Computed values

crystal  symmetry  system  theory  remark  volume per atom [Å³ per atom]  measured
trigonal CdGeTeO$_{6}$  P312  -  DFT (r2SCAN)  -  12.0  -
hexagonal CoNi$_{3}$  P$\bar{6}$m2  (0001) in-plane biaxial strain of +0.5%  DFT (r2SCAN)  -  10.7  -
tetragonal FePtNi$_{2}$  P4/mmm  -  EAM (force field)  -  11.6  -
trigonal CoAu$_{3}$C$_{6}$N$_{6}$  P$\bar{3}$1m  -  DFT (r2SCAN)  doubtful: two programs disagree under PBEsol  18.5  -
tetragonal PtCu$_{3}$  P4/nmm  -  MEAM (force field)  -  12.7  -
orthorhombic URuB$_{4}$  Cmmm  -  MACE-MPA-0 (machine-learned potential)  -  10.1  -
orthorhombic Ag$_{2}$ZnCl$_{4}$  Aem2  -  PET-MAD-S 1.6 (machine-learned potential)  -  25.8  -
monoclinic In$_{3}$AlSb$_{4}$  P2/m  -  DFT (r2SCAN)  -  27.1  -
CO2-III  Cmce  -  HSE06+D3  -  15.2  CO2 (Pa-3): volume 14.82 Å³/atom (150 K, diffraction)
delafossite AgInO2  R-3m  -  MACE-MPA-0 (machine-learned potential)  -  15.6  volume 14.63 Å³/atom (diffraction)
trigonal SnZnS$_{2}$  P$\bar{3}$m1  -  DFT (PBEsol)  -  19.7  -
trigonal In$_{2}$Al$_{4}$P$_{5}$Sb  P3m1  (10$\bar{1}$0) in-plane biaxial strain of +1.5%  DFT (PBEsol)  -  23.8  -
triclinic C$_{16}$H$_{22}$Br$_{6}$F$_{2}$As$_{2}$Sn  P$\bar{1}$  -  rVV10  -  13.5  -
hexagonal HfCo$_{3}$B$_{2}$  P6/mmm  -  SevenNet-l3i5 (machine-learned potential)  -  10.3  volume 10.27 Å³/atom (diffraction)
tetragonal pentaerythritol (C$_{5}$H$_{12}$O$_{4}$)  -  pressurized to 6 GPa  SevenNet-l3i5+D3(BJ) (machine-learned potential)  -  6.2  C5H12O4 (I-4) at ambient pressure: volume 7.49 Å³/atom (15 K, diffraction)
orthorhombic CdP$_{2}$  Pna2$_{1}$  (100) in-plane biaxial strain of +2%  DFT (PBEsol)  -  23.4  unstrained CdP2 (Pna21): volume 23.07 Å³/atom (diffraction)
monoclinic Zn$_{6}$S$_{5}$Te  C2  -  DFT (r2SCAN)  -  20.9  -
BeNa2GeO4  I-4  -  SevenNet-0 (machine-learned potential)  -  11.6  -
trigonal Zr$_{2}$VS$_{4}$Se$_{2}$  P3m1  pressurized to 6 GPa  rev-vdW-DF2  -  19.5  -
monoclinic C$_{9}$H$_{6}$CrO$_{3}$  P2$_{1}$/m  pressurized to 2 GPa  rVV10  doubtful: the cell isn't fully relaxed  9.7  C9H6CrO3 (P21/m) at ambient pressure: volume 11.10 Å³/atom (100 K, diffraction)
SrCu6F8  R-3  -  PET-MAD-S 1.6 (machine-learned potential)  -  12.4  -
tetragonal Nb$_{4}$W$_{5}$  I4/mmm  +3.6% uniaxial strain parallel to [110]  DFT (r2SCAN)  -  16.9  -
hexagonal LuF$_{3}$  P6$_{3}$/m  -  PBEsol+U  -  12.5  -
triclinic La$_{2}$AgAuO$_{4}$  P$\bar{1}$  -  DFT (PBEsol)  -  17.8  -
rhombohedral InGa$_{3}$Al$_{4}$P$_{8}$  R3m  -  DFT (r2SCAN)  -  21.0  -
orthorhombic CaMg$_{3}$La$_{2}$Pt$_{4}$  C222  -  N12  -  21.8  -
Cd2Hg2ZnSe5  I-4m2  +1% uniaxial strain along [001]  hybrid DFT (HSE06)  -  28.0  -
MoRuCo  P63/mmc  +1.5% uniaxial strain along [1-100]  DFT (PBEsol)  -  12.9  -
monoclinic C$_{10}$H$_{12}$N$_{2}$  P2$_{1}$/c  pressurized to 1.5 GPa  rVV10  -  7.8  C10H12N2 (P21/c) at ambient pressure: volume 9.28 Å³/atom (298 K, diffraction)
trigonal Sr$_{5}$PbTe$_{6}$  P$\bar{3}$1m  -  r2SCAN0  -  37.4  -
triclinic C$_{18}$H$_{10}$Cl$_{2}$O$_{2}$S$_{2}$  P$\bar{1}$  -1.2% uniaxial strain parallel to [100]  r2SCAN+D3(BJ)  -  10.9  unstrained C18H10Cl2O2S2 (P-1): volume 11.20 Å³/atom (130 K, diffraction)
trigonal CdZn$_{2}$O$_{3}$  P3m1  -  DFT (r2SCAN)  -  13.3  -